Simulation summary

With our DFT code (PBEsol), we obtain for MoS2: monolayer MoS2 with 1 Mo, 1 O and 2 H added, structure 3f6e79 a total energy change from the initial state of -2.75 eV.
Calculations on Pd7Au2Bi in C2/m with r²SCAN+rVV10 yield a magnetic moment per atom of 0.0 μB/atom.
With r2SCAN, we obtain for a (1 1 0)-oriented tetragonal Sc<sub>3</sub>CO<sub>2</sub> surface in I4/mmm, #139 an E<sub>vac</sub> − E<sub>F</sub> of 2.2 eV.
Calculations on LiSrPtSb in F-43m with r2SCAN yield an E<sub>form</sub> of -0.7 eV/atom.
With r2SCAN, we obtain for hexagonal BaCuP in P6<sub>3</sub>/mmc, #194 a magnetic moment per atom of 0.0 μB/atom.
Calculations on K3BO3 in P21/c with HSE06 yield a calculated minimum vertical gap between the valence and conduction bands of 4.83 eV.
Calculations on the (0001) surface of BaSi2 in P6/mmm with PBE yield an E<sub>surf</sub> of 0.8 J/m².
Calculations on the Te center in silicon of thickness 4 µm and doping density 1·10¹⁶ cm⁻³ with PBE plus HSE06's difference at one k-point, with HSE06 band edges yield a first level above the VBM of 0.643 eV and a depth of the last level below the conduction band edge of 0.210 eV.
With r²SCAN+rVV10, we obtain for monoclinic Ba<sub>3</sub>PN in P2<sub>1</sub>/c, #14 a calculated band gap of 1.6 eV.
Calculations on Ca4Al3Si3 in P-3m1 with r2SCAN yield a volume per atom of 25 Å³/atom.
Calculations on monoclinic Bi<sub>5</sub>SbO<sub>8</sub>(PO<sub>4</sub>)<sub>2</sub> in P2, #3 with G₀W₀@r²SCAN yield a calculated electronic energy gap E<sub>g</sub> in the G0W0 approximation of 2.66 eV.
With VASP (PBEsol), we obtain for +0.4%-strained GaP with magnesium doping of 1×10¹³ cm⁻³ (remark: the next with an even envelope) a level spacing ΔE (ground to next level) of 20.9 meV.
Calculations on a H interstitial (H<sub>i</sub>) in orthorhombic La<sub>2</sub>NiIn in Cmcm, #63 with r2SCAN yield a binding energy for single-H insertion of 1.16 eV, a change in cell volume induced by one extra hydrogen atom of 4.4 Å³ and a change in the cell's net magnetic moment due to a single hydrogen interstitial of -0.68 Bohr magnetons.
With r²SCAN+rVV10, we obtain for alpha-UO<sub>3</sub> in P-3m1, #164 a ρ of 9.37 g/cm³, a ΔE vs. competing phases of 39 meV/atom and a cohesive energy (E<sub>coh</sub>) of 6.84 eV/atom. Measurements on it find a density of 8.34 g/cm³ (UO3(I), hexagonal, calculated from X-ray cell, X-ray diffraction).
With HSE06+D3, we obtain for orthorhombic InOBr in Pmmn, #59 an E<sub>form</sub> of -1.4 eV/atom.
Calculations on cubic LiNi<sub>2</sub>Ga in Fm-3m, #225 with r2SCAN yield a largest atom-resolved magnetic moment of 0.20 Bohr magnetons, a magnetization of 0.09 T, a magnitude of the spin polarisation of the Fermi-level density of states of 38 % and an energy of the lowest non-ferromagnetic order relative to the ferromagnetic state of 6 meV per magnetic atom.
Calculations on monoclinic La<sub>3</sub>Ta<sub>2</sub>N<sub>6</sub> in C2/m, #12 with r2SCAN yield a volume per atom of 15 Å³/atom. When La3Ta2N6 (I4/mmm) is measured, the volume is 15.38 Å³/atom (293 K, diffraction).
Calculations on GaSe doped to 10^17.3 atoms/cm³ with cadmium and to 10^19.5 atoms/cm³ with tellurium (grown at 750 °C, anion share 1) with HSE06 defect and phase energies in mass-action equilibrium yield a solute supersaturation Δμ of 0.210 eV.
Calculations on a (10-14)-oriented rhombohedral SrYTe<sub>2</sub> surface in R-3m, #166 with PBE yield an E<sub>surf</sub> of 0.3 J/m².
With r²SCAN+rVV10, we obtain for triclinic PbThF<sub>8</sub> in P-1, #2 a magnetic moment per atom of 0.0 μB/atom.
With r2SCAN, we obtain for orthorhombic Fe4ErGe2 in Pnnm, no. 58 a volume per atom of 15 Å³/atom.
Calculations on tetragonal LaPt<sub>2</sub>Sn<sub>2</sub> in P4/nmm, #129 with r2SCAN yield a ρ of 11.19 g/cm³, a ΔE vs. competing phases of 15 meV/atom, a cohesive energy (E<sub>coh</sub>) of 5.34 eV/atom and a total density of states (TDOS) at E<sub>F</sub> of 0.53 per eV per atom.
Calculations on LiMgPtIn in F-43m with r²SCAN+rVV10 yield a volume per atom of 17 Å³/atom.
With r²SCAN+rVV10, we obtain for Ga2UO6 in P-31m an E<sub>form</sub> of -2.6 eV/atom.